## Ta2NbRu [P4/mmm], -1.5% biaxial strain in the (100) plane
HSE06 results
volume: 16.3 A^3/atom

## CsRbSF₆ [P3m1]
GGA-PBEsol results
volume: 17.2 A^3/atom

## TiVO₃ [R3c]
r2SCAN+rVV10 results
remark: not the ground state
volume: 10.3 A^3/atom

## Al₃BP₄ [P-4m2]
MS0 results
volume: 18.2 A^3/atom

## TiAlC2 [P4/mmm]
SevenNet-0 (machine-learned potential) results
volume: 10.0 A^3/atom

## Y₂RhGa₃ [Cm]
GGA-PBEsol results
volume: 19.1 A^3/atom

## NbWTiC₃ [Amm2]
MS-B86bl results
volume: 11.0 A^3/atom

## YHOSe [P2₁/m], (001) biaxial strain, ε = -1.5%
GGA-PBEsol results
volume: 16.0 A^3/atom

## WMo₂Ru₂ [Fmm2]
GGA-PBEsol results
volume: 14.9 A^3/atom

## Ba₃Mg₃SbAs₂H₃ [R3]
HSE06 results
volume: 23.4 A^3/atom

## Ru2Pd4NiPtGe4 [I-42m]
r2SCAN+rVV10 results
volume: 14.9 A^3/atom

## Mg₂CdTeSe₂ [Cc]
r²SCAN results
volume: 29.3 A^3/atom

## ordered InI₀.₅Br₀.₅ [P-1]
optPBE-vdW results
remark: doubtful: this method may have relaxed the cell to another structure than the given one
volume: 42.9 A^3/atom

## cadmium selenide (CdSe) [P4₂/mnm]
LDA results
volume: 28.3 A^3/atom
measured: CdSe (P63mc): volume 28.05 Å³/atom (diffraction)

## K2SnF6 [P-31m]
r2SCAN+D3(BJ)-ATM results
volume: 17.5 A^3/atom

## Pt₅SiP [P4/mmm]
LDA results
volume: 14.5 A^3/atom

## HfW₂NbSi₄ [Pm]
r²SCAN results
volume: 15.1 A^3/atom

## chalcopyrite copper aluminum telluride, (001) biaxial strain, ε = -2.4%
PET-OMat-S (machine-learned potential) results
volume: 27.4 A^3/atom

## Mn₂Co₃Tl [Cmmm]
HISS results
remark: doubtful: it relaxed to a cell whose proportions differ from the given one's by over 8%
volume: 15.8 A^3/atom

## AuVS2 [R-3m]
r²SCAN results
volume: 17.1 A^3/atom
measured: AuVS2 (P63/mmc): volume 16.49 Å³/atom (diffraction)

## CaPtH2 [R-3m]
SCAN+rVV10 results
volume: 14.0 A^3/atom

## Y3Lu3Al2O2 [Fmmm]
MACE-MPA-0 (machine-learned potential) results
volume: 20.9 A^3/atom

## ScPt2Zn [I4/mmm]
r2SCAN+SOC results
volume: 15.6 A^3/atom

## Cu2Al2SeTe3 [C2]
GGA-PBEsol results
volume: 25.3 A^3/atom

## YFe₂P₂ [I4/mmm]
HSE12s results
volume: 13.3 A^3/atom

## Mg₈Ni₃Rh [C2/m]
SevenNet-l3i5 (machine-learned potential) results
volume: 17.0 A^3/atom

## SrMgTe₂ [R-3m]
GGA-PBEsol results
volume: 30.6 A^3/atom

## MgNbVO2F8 [Cm], +3.6% uniaxial strain along [100]
MACE-MPA-0+D3(BJ) (machine-learned potential) results
volume: 17.0 A^3/atom

## TiVMo₆ [P4/mmm]
r²SCAN results
volume: 15.3 A^3/atom

## TlInS [P3m1]
SCAN+rVV10 results
volume: 27.2 A^3/atom

## Heusler TaCo₂Al, -2.25% [110] uniaxial strain
GGA-PBEsol results
volume: 12.6 A^3/atom

## silicon disulfide (SiS₂) [Pna2₁], (001) biaxial strain, ε = +0.75%
HSE06 results
volume: 22.7 A^3/atom
measured: unstrained SiS2 (I-42d): volume 21.34 Å³/atom (diffraction)